First-principles data

With DFT (PBEsol), we obtain for MgHg2Be2Se5 (I-4m2) a mean atomic volume of 23.0 Å^3/atom. Calculations on mu-Fe$_{7}$W$_{6}$ with EAM (force field) yield a mean atomic volume of 13.5 Å^3/atom. Calculations on Nb$_{2}$KCsO$_{6}$ (Amm2, No. 38) with DFT (PBEsol) yield a mean atomic volume of 13.8 Å^3/atom. Experimentally, Bi2Ge3O9 (P63/m) has a volume of 14.86 Å³/atom (diffraction). With DFT (PBEsol), we obtain for Bi$_{2}$Ge$_{3}$O$_{9}$ (P6$_{3}$/m, No. 176) a mean atomic volume of 14.9 Å^3/atom. As measured, PbTe (Fm-3m) at ambient pressure has a volume of 33.90 Å³/atom (diffraction). Calculations on B2 PbTe (at 4.5 GPa) with HSE06 hybrid DFT yield a mean atomic volume of 28.7 Å^3/atom. Calculations on CuCoO$_{3}$ (C2/m, No. 12) with r2SCAN meta-GGA yield a mean atomic volume of 9.6 Å^3/atom. With r2SCAN+D3(BJ), we obtain for CaPS3 (R-3) (+3% uniaxial strain along [1-100]) a mean atomic volume of 23.7 Å^3/atom. Experimentally, unstrained Cr2B (I4/mcm) has a volume of 9.67 Å³/atom (diffraction). With r2SCAN meta-GGA, we obtain for orthorhombic Cr$_{2}$B (under uniaxial strain of +4.5% in the [100] direction) a mean atomic volume of 9.5 Å^3/atom. Calculations on Ga$_{3}$AsTe$_{3}$ (R3m, No. 160) (at 1.5 GPa) with BEEF-vdW (remark: doubtful: it relaxed to a cell whose proportions differ from the given one's by over 8%) yield a mean atomic volume of 30.1 Å^3/atom. Calculations on CsLaSe$_{2}$ (R$\bar{3}$m, No. 166) with PET-OMat-S (machine-learned potential) yield a mean atomic volume of 36.8 Å^3/atom. Calculations on CoRhIrV (Pmmm, No. 47) (at 8 GPa) with SevenNet-l3i5 (machine-learned potential) yield a mean atomic volume of 12.7 Å^3/atom. When unstrained Co2UGe2 (I4/mmm) is measured, the volume is 15.81 Å³/atom (diffraction). With DFT (PBEsol), we obtain for Co$_{2}$UGe$_{2}$ (I4/mmm, No. 139) (biaxial ε$_{∥}$ = +0.8%, (001) plane) a mean atomic volume of 15.2 Å^3/atom. Calculations on PbHgBa (P6$_{3}$/mmc, No. 194) with DFT (PBEsol) yield a mean atomic volume of 33.6 Å^3/atom. With PET-OMAD-S (machine-learned potential), we obtain for inverse perovskite AlTi$_{3}$N (biaxial ε$_{∥}$ = -1.5%, (111) plane) a mean atomic volume of 13.4 Å^3/atom. Calculations on Hf2CSe (P63/mmc) (+2.4% biaxial strain in the (0001) plane) with r2SCAN meta-GGA yield a mean atomic volume of 16.3 Å^3/atom. With r2SCAN meta-GGA, we obtain for Cd$_{2}$Si$_{2}$SbPAs$_{2}$ (C2, No. 5) a mean atomic volume of 24.7 Å^3/atom. With DFT (PBEsol), we obtain for HfV2WO10 (P4) (at 10 GPa) a mean atomic volume of 11.4 Å^3/atom. With r2SCAN meta-GGA, we obtain for Co$_{8}$MoW$_{2}$Ti (P3m1, No. 156) a mean atomic volume of 12.3 Å^3/atom. With HSE12s, we obtain for CuYSe$_{2}$ (C2/m, No. 12) a mean atomic volume of 23.7 Å^3/atom. With DFT (PBEsol), we obtain for Hf$_{2}$S (P6$_{3}$/mmc, No. 194) a mean atomic volume of 18.8 Å^3/atom. Calculations on Al$_{2}$Ti$_{6}$O (P$\bar{3}$m1, No. 164) (at 6 GPa) with r2SCAN meta-GGA yield a mean atomic volume of 14.5 Å^3/atom. When FeNi3 (Pm-3m) is measured, the volume is 11.14 Å³/atom (diffraction). Calculations on FeNi$_{3}$ (P6$_{3}$/mmc, No. 194) with DFT-LDA yield a mean atomic volume of 10.2 Å^3/atom. With PET-OMat-S (machine-learned potential), we obtain for Fe$_{2}$Sc$_{2}$Ge$_{3}$ (Cmcm, No. 63) a mean atomic volume of 16.4 Å^3/atom. Calculations on ZrHf$_{2}$Se$_{3}$Te$_{3}$ (P3m1, No. 156) with r2SCAN+rVV10 yield a mean atomic volume of 28.0 Å^3/atom. With DFT (PBEsol), we obtain for NiPt$_{4}$Fe$_{5}$ (P4/mmm, No. 123) a mean atomic volume of 12.9 Å^3/atom. With PET-OMAD-S (machine-learned potential), we obtain for SrRh6Sn3As (P-6m2) a mean atomic volume of 17.4 Å^3/atom. With DFT-LDA, we obtain for H2Ca2O3 (P-3m1) a mean atomic volume of 11.0 Å^3/atom. Calculations on CuPd$_{6}$Fe (P4/mmm, No. 123) with PET-OMat-S (machine-learned potential) yield a mean atomic volume of 14.6 Å^3/atom. Calculations on PbBi$_{2}$FeO$_{6}$ (R3, No. 146) (R3 ordered phase, 29% dissimilar pairs) with PET-OMat-S (machine-learned potential) yield a mean atomic volume of 14.8 Å^3/atom. When Co3Sc2Si (P63/mmc) is measured, the volume is 13.96 Å³/atom (diffraction). With DFT (PBEsol), we obtain for Co$_{3}$Sc$_{2}$Si (P6$_{3}$/mmc, No. 194) a mean atomic volume of 13.1 Å^3/atom. Calculations on Ni3PtPd3Al (C2/c) with DFT (PBEsol) yield a mean atomic volume of 13.0 Å^3/atom. With DFT (PBEsol), we obtain for half-Heusler CoTiSb a mean atomic volume of 16.4 Å^3/atom.